Simulation summary

crystal, space group, system, method, remark, result, measured
ordered Mg0.25Zn0.75S, P3m1, "(11-20) surface plane, 9.6 Å thick film", PBEsol, -, electron affinity 3.44 eV, -
TiWAgCu2, I4mm, "(110) surface, 3.8 Å film", r2SCAN, -, calculated band gap 0.00 eV, -
InGa2Al3N6, Cm, "neutral Al vacancy (site 3 of 3), 36-atom cell, from the pure elements", LDA, doubtful: it includes the strain energy of another functional's geometry, defect formation energy 9.71 eV, -
MgCdZnTe3, P3m1, "(11-20) surface, 6.8 Å film", PBE+D3, -, electron affinity 3.59 eV, -
GaIn2S3Se, P3m1, -, r²SCAN+D3(BJ), -, density of states within about 0.2 eV of the Fermi level 0.424 states/eV per atom, -
ordered Na0.5Li0.5Ta0.5Nb0.5O3, R3, -, AM05, -, volume 11.4 Å³ per atom, -
As3GaIn2, I-4m2, "(100) surface plane, 4.2 Å thick film", PBEsol, -, calculated band gap 1.14 eV, -
Na4O6SeTe, P3, -, PBEsol, -, mean electron mass 1.16 electron masses, -
1T-HfS2, P-3m1, "sheet, 2 layers", optB86b-vdW, -, ionization potential 6.49 eV, -
In2NP, P-4m2, -, HSE03, -, calculated gap between filled and empty levels 0.000 eV, -
VSnS4, P2/m, "sheet, 2 layers", vdW-DF-cx, -, net moment 0.11 μB per atom, -
AsIn3NP, P3m1, "(11-20) surface plane, 4.0 Å thick film", PBEsol, -, electron affinity 3.84 eV, -
gamma-Ge3N4, Fd-3m, "neutral Ge vacancy (4-fold site), simulation box of 28 atoms", PBEsol, -, calculated widest gap near the Fermi level 1.441 eV; calculated gap between filled and empty levels 0.255 eV, -
WMoN2, P-3m1, "(10-10) surface, 9.8 Å film", LDA, -, density of states within about 0.2 eV of the Fermi level 0.456 states/eV per atom, -
InN3ScY, C2/m, "(100) surface plane, 4.9 Å thick film", PBEsol, -, work function 3.14 eV, -
Cd2S2SeZn, P3m1, "As on the S site (next to 3 Cd and 1 Zn), dopant: As, 25%", PBE0, "doubtful: the step to a band edge, which was taken from another method's bands, may not hold here", calculated gap between filled and empty levels 0.000 eV, -
ordered Mg0.2Zn0.8O, I4/mmm, "(110) surface plane, 4.3 Å thick film", r2SCAN, -, surface energy 0.88 J/m², -
KNaH2, P4/mmm, -, LDA, -, lattice constant a 3.634 Å; lattice constant c 5.131 Å, -
ordered Ga0.5Al0.5Sb, Cm, -, PBEsol, "doubtful: the cells may differ in a second way, such as a distortion that only some of them made, so their differences needn't come from the stated change", volume 22.5 Å³ per atom, -
O8Si3Ti, P-4, -, SevenNet-0 (machine-learned potential), -, energy of mixing from SiO2 and TiO2 in the I-42d structure 6.756 meV/atom, -
ordered Hf0.5Ti0.5O2, P-421m, "(100) surface plane, 9.3 Å thick film", CHGNet 0.3.0 (machine-learned potential), -, surface energy 0.76 J/m², -
wurtzite OZn, -, "(10-10) surface plane, 8.5 Å thick film", PBE+D3, -, ionization potential 5.82 eV, ionisation energy = 7.82 eV ((10-10) face)
zinc-blende HgSe, F-43m, "(110) surface, 15.5 Å film", HSE06+D3(BJ), -, electron affinity 5.10 eV, -
Al4As5Ga2P, P3m1, -, PET-OMat-S (machine-learned potential), -, bulk modulus 67 GPa, -